First-principles data

Crystal  Symmetry  Case  Functional  Remark  Result  experiment
ScV2B6  P6/mmm  P6/mmm order with 42% unlike pairs  RPA@r²SCAN  -  energy relative to the P6/mmm order with 50% unlike pairs -12.51 meV/atom  -
BaMg2P2O8  P-3  -3% biaxial strain in the (0001) plane  rSCAN  -  mean electron effective mass 0.52 m_e  -
tin tungsten oxide SnWO5  C2  +3% strain along [010], no Poisson relaxation  optPBE-vdW  -  hole mass (harmonic mean over directions) 3.297 m_e  -
PtZnPb2O6  R3  -  r2SCAN  doubtful: the gap is so narrow that the bands may be inverted  mean electron effective mass 0.89 m_e  -
Ta-Nb-Ru compound Ta3NbRu2  C2/m  -  MACE-MPA-0 (machine-learned potential)  -  transverse speed of sound in a polycrystal 2.297 km/s; elastic Debye temperature 302.3 K  -
VPtSe2Te2  P3m1  -  rev-vdW-DF2  -  formation energy -0.38 eV/atom  -
W2S3Se  R3m  -2.4% biaxial strain in the (0001) plane  r²SCAN+D3(BJ)  -  calculated band gap 1.04 eV  -
iron aluminum gallium silicide Fe6AlGaSi4  P6/mmm  -  PET-OMat-S (machine-learned potential)  -  shear modulus (Hill average) 100.3 GPa; Young's modulus (Hill average) 252.1 GPa; elastic constant C11 347.7 GPa; elastic constant C12 132.8 GPa; elastic constant C13 69.45 GPa; elastic constant C33 325.6 GPa  -
U-Ir-Ga compound UIrGa5  P4/mmm  -  PBEsol+SOC  doubtful: so small a gap may close between the k-points  calculated band gap 0.05 eV  -
lithium tantalum oxide LiTaO3  Pm-3m  -  B3LYP  -  calculated smallest direct gap 4.921 eV; shear modulus (Hill average) 110.8 GPa; Young's modulus (Hill average) 282.2 GPa; elastic constant C11 468.3 GPa; elastic constant C12 78.14 GPa; elastic constant C44 74.38 GPa  LiTaO3 (R3c): smallest direct gap = 4.9 eV (298 K), Young's modulus = 200 GPa (approximate value); LiTaO3 (trigonal, R3c): shear modulus = 92.02 GPa (298 K, Hill average of single-crystal elastic constants)
Ti-Nb-Mo-Al compound TiNbMoAl2  P-1  +2% uniaxial strain parallel to [001]  LDA  -  calculated band gap 0.00 eV  -
Ge2Si2C  Imm2  (100) biaxial strain, ε = -3.6%  PBEsol  -  volume 16.1 Å³/atom  -
potassium tungsten oxide K4WO5  I4  (110) biaxial strain, ε = -1%  PBEsol  -  calculated smallest direct gap 3.459 eV  -
In5BiSe9  Cm  -  rev-vdW-DF2  -  formation energy -0.47 eV/atom  -
orthorhombic antiperovskite Sr3SiO  -  [010]–[001] shear strain: +4.5%  HSE06  -  calculated band gap 0.84 eV  unstrained Sr3SiO (Pnma): band gap = 0.84 eV (powder, diffuse reflectance)
Co-Li compound CoLi7  Fm-3m  -  PBEsol+SOC  not the ground state  density of states within about 0.2 eV of the Fermi level 0.638 states/eV per atom; largest spin moment on one atom 1.312 μB; largest orbital moment on one atom, in size 0.179 μB  -
calcium scandium oxide Ca3Sc2O6  I4/mmm  keeping the Ca3Al2O6 lattice  mBEEF  -  hole mass (harmonic mean over directions) 1.136 m_e  -
GeGaBiSe  P3m1  -  BEEF-vdW  -  lowest optical phonon at the zone centre (negative if imaginary) 41.48 cm⁻¹  -
Sc-Ni-Zn compound Sc3Ni2Zn  P4/mmm  -  PBEsol  -  density of states within about 0.2 eV of the Fermi level 0.684 states/eV per atom  -
In3GaPAs3  Cm  (001) biaxial strain, ε = -1%  GW (G0W0 from r²SCAN)  -  calculated band gap 0.66 eV  -
ZrVSi2O7  C2  spins antiparallel between neighbouring (001) planes  mBEEF  -  largest spin moment on one atom 2.669 μB  -
MoPSb  Cmc21  -2.4% (100) biaxial strain, out-of-plane dimension fixed  r2SCAN  -  mean distance to the nearest neighbour 2.474 Å; shortest distance from Sb to its first shell of neighbours 2.477 Å; longest distance from Sb to its first shell of neighbours 2.748 Å  -
Ag2MgSnSTe3  Cc  -  HSE06  -  volume 31.0 Å³/atom  -
Y2TeS  R-3m  -  PBEsol  -  longitudinal speed of sound in a polycrystal 4.808 km/s; transverse speed of sound in a polycrystal 2.612 km/s; elastic Debye temperature 300.5 K  -
Nb-Mn compound Nb5Mn  Cmmm  -  PET-OMat-S (machine-learned potential)  -  volume 17.1 Å³/atom  -
lanthanum antimonide LaSb  P4/mmm  -  PET-OMat-S (machine-learned potential)  -  volume 30.5 Å³/atom  LaSb (Fm-3m): volume = 34.35 Å³/atom (diffraction)
Cu4FeAl5  P4/mmm  -  MACE-MPA-0 (machine-learned potential)  without LO-TO splitting  highest zone-center phonon frequency 347 cm-1  -
rubidium tin antimonide Rb2SnSb2  Ibam  -  HSE06  -  calculated band gap 1.23 eV  -
La-Ir-Ga compound LaIr2Ga2  P4/nmm  -  HSE06  -  bulk modulus 145 GPa  -
BaCu4Se3  Cmcm  -1.5% biaxial strain in the (100) plane  r2SCAN  -  lattice constant a 4.151 Å; lattice constant b 14.85 Å; lattice constant c 10.19 Å; density 6.644 g/cm³; mean distance to the nearest neighbour 2.518 Å; shortest distance from Cu to its first shell of neighbours 2.386 Å  -
lead tin zinc selenide Pb5SnZnSe7  R3m  -  PET-OMAD-S (machine-learned potential)  -  volume 26.5 Å³/atom  -
cobalt nickel vanadium selenide CoNiV4Se8  P-1  P = 5 GPa  MS-B86bl  -  density of states within about 0.4 eV of the Fermi level 0.641 states/eV per atom  -